Computed values

Calculations on HfZr<sub>3</sub>Se<sub>8</sub> (C2/m, no. 12) (+1.8% shear deformation between [100] and [010]) with PET-OMat-S (machine-learned potential) yield an energy relative to the unstrained cell of 1.637 meV/atom and a shear stress of 1.253 GPa.
With r2SCAN, we obtain for a nanosheet of Sb<sub>2</sub>Ge<sub>3</sub>O<sub>9</sub> an ionization potential of 6.68 eV.
With LDA, we obtain for TiMo<sub>2</sub>NbS<sub>8</sub> (P3m1, no. 156) ((0001)-plane biaxial strain: +2%) a density of states within about 0.4 eV of the Fermi level of 0.343 states/eV per atom.
With PBE, we obtain for Y2TaNbO8 (P2) (-3% uniaxial strain along [010]) a hole mass (harmonic mean over directions) of 1.820 m_e, an energy relative to the unstrained cell of 5.293 meV/atom and a uniaxial stress, positive in tension of -4.515 GPa.
With PBE, we obtain for YSc<sub>2</sub>InN<sub>4</sub> (P2/m, no. 10) an electron effective mass of 0.29 m_e.
With PBE, we obtain for GeZrO<sub>3</sub> (Amm2, no. 38) a volume of 14.5 Å³/atom.
With PBEsol, we obtain for MgCdZn2O4 (Cm) (+3% uniaxial strain along [010]) a longest distance from Zn to its first shell of neighbours of 2.033 Å and a mean transverse strain of -1.170 %.
With MACE-MPA-0 (machine-learned potential), we obtain for Nb<sub>2</sub>SiAs (P6<sub>3</sub>/mmc, no. 194) a volume of 17.3 Å³/atom.
With WC, we obtain for lead selenide (P6<sub>3</sub>/mmc, no. 194) an electron effective mass of 0.21 m_e. Experimentally, PbSe (Fm-3m) has an electron mass of 0.07 m_e (300 K).
With PET-OMat-S (machine-learned potential), we obtain for PtVCSn (P3m1, no. 156) (pressure: 12 GPa) a volume of 15.6 Å³/atom.
Calculations on V<sub>2</sub>SSe<sub>2</sub> (P-3m1, no. 164) (pressure: 1 GPa) with PBE+D3(BJ) yield a change in volume of -6.197 %.
Calculations on CdMnSe<sub>2</sub> (R-3m, no. 166) with PBEsol yield a density of states within about 0.4 eV of the Fermi level of 0.164 states/eV per atom and a largest spin moment on one atom of 4.295 μB.
Calculations on tin(IV) fluoride (I4/mmm, no. 139) ((001)-plane biaxial strain: -0.8%) with r2SCAN+D3(BJ) (remark: doubtful) yield a hole mass (harmonic mean over directions) of 2.998 m_e.
With RPBE, we obtain for Li2AgSn (F-43m) a lowest optical phonon at the zone centre (negative if imaginary) of 117.1 cm⁻¹.
With PBE, we obtain for cubic diamond (carbon) (uniaxial [001] strain of +1.5%) a static dielectric constant of 5.9. In experiments on unstrained C (Fd-3m), the static permittivity is 5.7 (roughly).
Calculations on Ga<sub>2</sub>B<sub>2</sub>N<sub>3</sub>As (Pmm2, no. 25) (pressure: 2 GPa) with r2SCAN (remark: doubtful) yield a hole mass (harmonic mean over directions) of 0.380 m_e.
With PBEsol, we obtain for HfP (Fm-3m) a density of states within about 0.2 eV of the Fermi level of 0.409 states/eV per atom and a mean Fermi velocity of 8.883 10⁵ m/s.
With mBJ, we obtain for Ge<sub>2</sub>ZrTiO<sub>6</sub> (I4mm, no. 107) a calculated band gap of 2.64 eV.
With PET-MAD-S 1.6 (machine-learned potential), we obtain for a nanosheet of ZrSSe a mean in-plane Young's modulus of the sheet of 69.95 N/m.
Calculations on D019 trititanium aluminide (+1.2% shear deformation between [0001] and [1-100]) with r2SCAN yield a mean distance to the nearest neighbour of 2.807 Å, a shortest distance from Ti to its first shell of neighbours of 2.804 Å and a longest distance from Ti to its first shell of neighbours of 2.943 Å.
With PBEsol, we obtain for YSc2Al2N5 (R3m) (at 3 GPa) a calculated smallest direct gap of 1.219 eV.
With PBE, we obtain for Hf<sub>3</sub>Zr<sub>3</sub>SiN<sub>7</sub> (I4mm, no. 107) a formation energy of -1.42 eV/atom.
Calculations on A15 trimolybdenum silicide with WC yield a density of states within about 0.2 eV of the Fermi level of 0.499 states/eV per atom.
Calculations on w-boron nitride (P6<sub>3</sub>mc, no. 186) ((0001)-plane biaxial strain: +3%) with LDA yield an energy relative to the unstrained cell of 33.83 meV/atom and a mean in-plane stress, positive in tension of 29.44 GPa.